Calculated properties

- N4Ta2Zn (Fd-3m, No. 227): GGA-PBEsol compression modulus 222 GPa
- NiCu8 (I4/mmm): MEAM (force field) compression modulus 147 GPa
- Ag2SiTe3 (Cc, No. 9): MACE-MPA-0 (machine-learned potential) compression modulus 35 GPa
- MoTa3W2 (P4/mmm, No. 123): EAM (force field) compression modulus 234 GPa
- AlCuNi (Cmcm, No. 63): GGA-PBEsol compression modulus 169 GPa
- FrH2Na (P4/nmm, No. 129): GGA-PBEsol compression modulus 14 GPa
- Bi2Te3 (Cm): SevenNet-0+D3(BJ) (machine-learned potential) compression modulus 36 GPa; vs observed: Bi2Te3 (alpha, rhombohedral tetradymite, R-3m): bulk modulus 32.5 GPa
- La3PtTe2 (I4/mmm, No. 139): PET-OMat-S (machine-learned potential) compression modulus 56 GPa
- Co4Ni2Pd3Pt3 (P1, No. 1): SevenNet-l3i5 (machine-learned potential) compression modulus 200 GPa
- AlGe3Rh4Y2 (P-4m2, No. 115): PET-OMAD-S (machine-learned potential) compression modulus 142 GPa
- AlInBi4Se8 (P2/m): MACE-MPA-0 (machine-learned potential) compression modulus 23 GPa
- SrPb2Te3 (Immm): GGA-PBEsol compression modulus 41 GPa